Calculated properties

GGA-PBE gives Mn_Mo in MoGeSi in I4mm (1 in 9) a density of electronic states g(E) within roughly 0.4 eV on either side of the Fermi level of 0.236 states/eV per atom, a spin polarisation in the vicinity of the Fermi level of 15.54 %, a net magnetic moment of the simulation cell (spin only) of 0.786 Bohr magnetons and a maximum local spin moment of 0.818 Bohr magnetons.
GGA-PBEsol predicts that a (110)-oriented zinc-blende GaP surface (7.8 Å film) has an E_vac − E_CBM of 4.2 eV. Experimentally, it has an electron affinity of 3.74 eV ((110) face, photoemission ionisation energy less the band gap).